Simulation summary

AgGaClBr3 (P1) / HSE (remark: doubtful) / reciprocal of the direction-averaged inverse hole effective mass 2.151 m0
MgScRhPt (F-43m) / GGA-PBEsol / volume per atom 16 Å^3/atom
Sn4Pb2S3Te3 (Pm) / r²SCAN (remark: doubtful: the gap is so narrow that the bands may be inverted) / effective mass of electrons 0.13 m0
ordered Mg0.25Hg0.5Zn0.25S (R3m) / WC / formation energy -0.8 eV/atom
VS2H (R3m) / HSE06+D3(BJ) / calculated direct band gap 2.774 eV / reciprocal of the direction-averaged inverse hole effective mass 2.174 m0
CsMnNiCl6 (P312) / GGA-PBEsol / mass per unit volume 3.009 g/cm^3 / average distance from each atom to its closest neighbor 2.473 Å / unit-cell parameter a 6.146 Å / lattice constant c 7.746 Å / ⟨d⟩ from the Ni site to its 6 NNs 2.354 Å
Ag2GeS3 (Cmc21), (100) in-plane biaxial strain of +2.4%, no out-of-plane cell relaxation / HSE / calculated E_g 1.6 eV [experimental value: unstrained Ag2GeS3 (Cmc21): band gap 1.98 eV (optical absorption edge)]
CoCu3Al4 (Cmmm) / MACE-MPA-0 (machine-learned potential) / formation energy -0.3 eV/atom
Fe3Si4 (C2/m), spins alternating (010) planes / GGA-PBEsol / net spin moment 0.0 μ_B/atom
VZr3S7Se (P3m1) / rVV10 / formation energy -1.4 eV/atom
BaO (barium oxide) (Pm-3m), lattice fixed to that of SrO / WC / effective mass of electrons 0.41 m0 [experimental value: unstrained BaO (phase not stated): electron mass 0.86 m_e (500 to 700 K, polaron, Hall mobility)]
ordered In0.5Sc0.5N (P-3m1), 50% unlike-species pairs, P-3m1 ordering / r2SCAN+rVV10 / calculated E_g 1.4 eV
N3Cl (chlorine azide) (Cmc21), under 4 GPa / DD-r2SCANH / calculated E_g 4.8 eV
orthorhombic Sb2Se3 (Pnma), +4.5% shear strain between [001] and [010] / r2SCAN+D3(BJ) / reciprocal of the direction-averaged inverse hole effective mass 0.731 m0 / strain energy E_s 4.332 meV/atom / shear stress 1.098 GPa
NbPt3Se6Te2 (P3m1) / PET-OMat-S (machine-learned potential) (remark: doubtful: it includes the strain energy of another functional's geometry) / formation energy -0.5 eV/atom
CoMgGe (P4/nmm), lattice fixed to that of CoGaGe / GGA-PBEsol / electronic DOS in a window of about ±0.2 eV centered on the Fermi energy 0.645 states/eV per atom / spin polarization ratio near the Fermi energy 14.28 % / highest spin moment of any atom 0.261 Bohr magnetons